First-principles data

At the DFT-HSE06 level, TiCaCl₅ (C2/c, #15) shows a volume of 27.2 Å³/atom.

According to PET-OMat-S (machine-learned potential), ErRbS₂ (P6₃/mmc, #194) has a volume of 27.1 Å³/atom. Measurements on ErRbS2 (R-3m) find a volume of 26.67 Å³/atom (293 K, diffraction).

At the PET-MAD-S 1.6 (machine-learned potential) level, Zn₅HgS₅Se (P3m1, #156) (uniaxial strain ε = -0.8% along [0001]) shows a volume of 21.0 Å³/atom.

At the SG4 level, TaWNb2Si4Sb4 (I4mm) shows a volume of 17.6 Å³/atom.

At the PET-OMAD-S (machine-learned potential) level, PdPtSi₂ (P2₁/m, #11) (+2.4% isotropic strain within the (010) plane) shows a volume of 14.9 Å³/atom.

At the DFT-r2SCAN level, CuMgBa (P4/nmm, #129) (+1% isotropic strain within the (001) plane) shows a volume of 30.4 Å³/atom.

At the DFT-HSE06 level, WCu3 (Immm) shows a volume of 12.7 Å³/atom.

At the DFT-PBEsol level, CdRbSbCl₆ (P312, #149) (-1.2% isotropic strain within the (0001) plane) shows a volume of 32.2 Å³/atom.